We ran PET-OMAD-S (machine-learned potential) on Mg3CdAs8 (C222) and found that its heat of formation is -0.24 eV per atom. We ran PET-OMat-S (machine-learned potential) on wurtzite CdSe and found that its V/N is 29.9 Å³/atom. In the lab, it shows a volume of 28.05 Å³/atom (diffraction). When ScSbSe (P4/nmm, no. 129) is calculated with SOGGA, the V/N is 22.8 Å³/atom. We ran DFT-r2SCAN on zinc-blende BeS and found that its mean phonon thermal conductivity κ_ph at a temperature of 300 K is 151.0 W m⁻¹ K⁻¹ and its isotropic average of the lattice thermal conductivity tensor at 300 K in the absence of isotopic disorder is 163.8 W m⁻¹ K⁻¹. We ran vdW-DF-cx on Zn4AsPN6 (Cm, no. 8) and found that its effective mass of electrons is 0.26 m_e. When Pd7In (I4/mmm) is calculated with DFT-r2SCAN, the lowest zone-center optical phonon frequency (negative if imaginary) is 94.41 cm^-1. We ran HISS on Mo4Nb3Ta (Pmmm, no. 47) (uniaxially strained by +1.6% along [010]) and found that its DOS near E_F (about ±0.2 eV) is 0.558 states/eV per atom, its strain energy is 0.992 meV/atom and its σ_uniaxial (tensile > 0) is 1.215 GPa. We ran PET-MAD-S 1.6+D3(BJ) (machine-learned potential) on Al4TeSeS2 (R3m, no. 160) and found that its VRH shear modulus G is 17.96 GPa, its polycrystalline Young's modulus (Hill) is 44.54 GPa, its c11 is 95.40 GPa, its c12 is 24.86 GPa, its c13 is 10.12 GPa and its c33 is 27.19 GPa. When SnK2H6 (P-3m1, no. 164) is calculated with DFT-PBEsol, the heat of formation is -0.03 eV per atom. We ran PET-OMAD-S (machine-learned potential) on ZnCuAgSiTe4 (I-4, no. 82) and found that its bulk modulus B_0 is 52 GPa. When Bi2Ca2Sr (P-3m1, no. 164) is calculated with DFT-PBEsol (remark: doubtful), the static dielectric constant ε_0 is 15.5. When BeCd2S2Te (I-4m2, no. 119) is calculated with DFT (LDA), the effective mass of electrons is 0.14 m_e. When GaZr4Sc (Cmmm, no. 65) is calculated with DFT-r2SCAN, the calculated density is 6.114 g cm⁻³, the mean nearest-neighbour distance is 3.038 Å, the cell parameter a is 4.472 Å, the cell length b is 14.19 Å, the unit-cell parameter c is 4.104 Å and the ⟨d⟩ from the Ga site to its 12 NNs is 3.132 Å. We ran GAM on AgTi2 (I4/mmm, no. 139) (uniaxially strained by -2% along [100]) and found that its V/N is 17.6 Å³/atom. When CaSrO4 (C2, no. 5) ((001) biaxial strain, ε = +3%) is calculated with DFT-PBEsol, the V/N is 14.1 Å³/atom. We ran DFT-HSE06 on Ge2C3 (Imma, no. 74) and found that its calculated energy band gap is 0.00 eV.